First-principles data

| formula | symmetry | system | expt. | functional | remark | magnetic moment [μB per atom] |
|---|---|---|---|---|---|---|
| CoInNi | #194 | on the lattice of NiAuIn | - | RPBE | - | 0.6 |
| LaNaO₆Ru₂ | #44 | - | - | TPSS | - | 0.4 |
| LaO₃V | #167 | +4.5% shear strain between [11-20] and [1-100] | - | PBEsol | - | 0.4 |
| CoAg2Al3 | P3m1 | -3% uniaxial strain along [1-100] | - | PBEsol | - | 0.1 |
| CoRu₃ | #44 | +3% uniaxial strain along [010] | - | SCAN | - | 0.3 |
| ZrMoCo6 | Pmm2 | - | - | PBEsol | - | 0.5 |
| La₂O₆TiV | #225 | - | - | LDA | - | 0.1 |
| MnSi | F-43m | - | MnSi (P213): saturation moment per atom 0.2 μB (below Curie temperature) | SCAN | - | 1.5 |
| Co₂NiPd | #11 | +2% biaxial strain in the (100) plane | - | PBE | - | 1.1 |
| Fe₂MnO₄ | #227 | - | saturation moment per atom 0.629 μB (spinel) | PBE | - | 1.0 |
| Pt₂Si₂VZr | #31 | spins alternating (001) planes | - | LAK | - | 0.0 |
| PdRuSi | #189 | +2% biaxial strain in the (0001) plane, other dimensions held | - | PBE | - | 0.0 |
| Fe₂HfO₆Sr | #146 | +2% biaxial strain in the (0001) plane | - | mBJ | - | 0.0 |
| cubic perovskite BaO₃Ru | - | - | saturation moment per atom 0.16 μB (3C cubic perovskite) | PBE | - | 0.4 |
| PtSiV | #216 | on the lattice of VNiSi | - | PBE | - | 0.3 |
| filled skutterudite EuOs₄Sb₁₂ | - | +2% uniaxial strain along [111] | unstrained EuOs4Sb12 (filled skutterudite, Im-3): saturation moment per atom 0.353 μB (single crystal, printed per Eu) | PBE | - | 0.4 |
| Co₂Mo | #227 | on the lattice of NbCo2 | - | PBEsol | - | 0.6 |
| CoFe₇ | #12 | - | - | PBE | - | 2.3 |
| O₈TlV₃ | #11 | - | - | r2SCAN | - | 0.0 |
| Cr₃O₈P₂ | #14 | - | - | r2SCAN | - | 0.3 |
| fcc Fe | - | - | Fe (fcc, Fm-3m): saturation moment per atom 2.5 μB (film, metastable fcc, epitaxial, high-spin, lattice constant 3.65 A) | PBEsol | not the ground state | 0.4 |
| full-Heusler AlCrRu₂ | - | - | - | LDA | not the ground state | 0.2 |
| tetrataenite (FeNi) | - | - | Fe0.5Ni0.5 (alloy, Fm-3m): saturation moment per atom 1.69 μB (experimental value quoted from Swartzendruber et al.) | PBE | - | 1.6 |
| CuF₆NiRb₂ | #225 | - | - | r2SCAN | - | 0.1 |